Calculated properties

According to r2SCAN+rVV10 shifted to the HSE06 gap, In2Cs3Cl9 (space group #167) has an energy at which direct absorption first reaches 1 per micrometre of 5.10 eV, a theoretical optical absorption onset relative to E_g of 0.16 eV, an energy at which direct absorption first reaches 10 per micrometre of 5.32 eV, a linear absorption coefficient (direct transitions, 589 nm) of 0.00 per μm and a theoretical maximum power conversion efficiency of a 0.5 μm thick solar cell from direct absorption of 0.0 %.
At the r2SCAN meta-GGA level, PtPd8Ba3 (space group #166) shows a barium 5p occupation number per atom of 5.9, a normalized first moment of the occupied Ba 5p projected density of states about E_F of -13.13 eV, a palladium 4d occupation number per atom of 9.4, a normalized first moment of the occupied Pd 4d projected density of states about E_F of -2.30 eV, a platinum 5d occupation number per atom of 9.2 and a normalized first moment of the occupied Pt 5d projected density of states about E_F of -2.63 eV.
According to r2SCAN+rVV10, La2GeS (space group #166) has a total solar absorptance of an opaque surface of 63 %, a light transmittance τ_v of a 10 nm layer of 50 %, a hyperbolic spectral bandwidth Δ(ħω) of 0.00 eV and a ⟨ε_2^inter⟩ (800–2500 nm) of 15.
According to r2SCAN meta-GGA, TcRaH9 (space group #194) has a mean Bader charge on radium atoms of 1.62 e, a mean Bader charge on technetium atoms of 1.03 e and a mean Bader charge on hydrogen atoms of -0.29 e.
According to r2SCAN meta-GGA, Ga4Sc2Sr (space group #71) has a cell volume per atom of 22.0 Å³/atom.
Measurements on Sr2IrO4 (I41/acd) find a bulk modulus of 162 GPa (20 K, synchrotron powder XRD in a diamond anvil cell with helium). According to r2SCAN meta-GGA, Sr2IrO4 (space group I4/mmm) has a bulk modulus (K) of 147 GPa.
At the r2SCAN meta-GGA level, ZnPd2Zr2 (space group #127) shows a C11 of 175 GPa, a C12 of 114 GPa, a C13 of 122 GPa, a C33 of 178 GPa, a C44 of 47.8 GPa and a C66 of 53.0 GPa.
At the HSE06 hybrid DFT level, ZnSO4 (zinc sulfate) (space group #31) shows a theoretical smallest direct band-gap energy E_g,dir of 6.38 eV and a theoretical electronic band gap E_g with SOC included of 6.23 eV.
At the r2SCAN meta-GGA level, Ir4MgY2Ge3 (space group #115) shows a formation energy per atom of -0.80 eV atom⁻¹.
At the r2SCAN shifted to the HSE06 gap+SOC level, BiCaNaCl6 (space group #163) shows a refractive index at 589 nm (E ⊥ c) of 1.97 and an index of refraction for c-polarized light (589 nm) of 1.92.
According to HSE06 hybrid DFT, Ba6SbSe2I3 (space group #12) has a theoretical bandgap energy of 0.00 eV.
At the r2SCAN meta-GGA level, ScRu3Sn2 (space group P-3m1) shows an ω_p of 3.23 eV, a root-mean-square Fermi velocity of 4.78 ×10⁵ m/s, a ρ·λ of 23.3 ×10⁻¹⁶ Ω m², a smallest principal plasma frequency of 2.08 eV, a largest principal value of ω_p of 3.68 eV and a product of resistivity and electron mean free path along the most favourable axis of 18.2 ×10⁻¹⁶ Ω m².
According to r2SCAN meta-GGA, CaLa4Ag5 (space group P4/mmm) has a mean atoms-in-molecules (AIM) basin volume for Ca of 15.6 Å³, a mean atoms-in-molecules (AIM) basin volume for La of 24.9 Å³ and a mean atoms-in-molecules (AIM) basin volume for Ag of 31.6 Å³.
At the r2SCAN meta-GGA level, Mn3Nd2Sb4S12 (space group #2) shows a mean atoms-in-molecules (AIM) basin volume for Nd of 18.6 Å³, a mean atoms-in-molecules (AIM) basin volume for Mn of 11.9 Å³, a mean atoms-in-molecules (AIM) basin volume for Sb of 22.0 Å³ and a mean atoms-in-molecules (AIM) basin volume for S of 25.8 Å³.
According to r2SCAN shifted to the HSE06 gap, PdBa2H6 (space group #64) has a long-wavelength index of refraction of 2.33, an electronic contribution to the dielectric constant of 5.43, a RI at 589 nm of 2.69, a double refraction at long wavelengths of 0.276, a refractive-index anisotropy at 589 nm of 0.628 and an energy at which direct absorption first reaches 1 per micrometre of 2.56 eV.
At the r2SCAN+SOC level, C18H26Lu2N2O20 (space group #2) shows a spin splitting of the valence band of 0.00 meV, a valence-band spin-splitting coefficient α of 0.00 eV Å, a spin splitting of the conduction band of 0.00 meV and a conduction band spin splitting parameter α_c of 0.00 eV Å.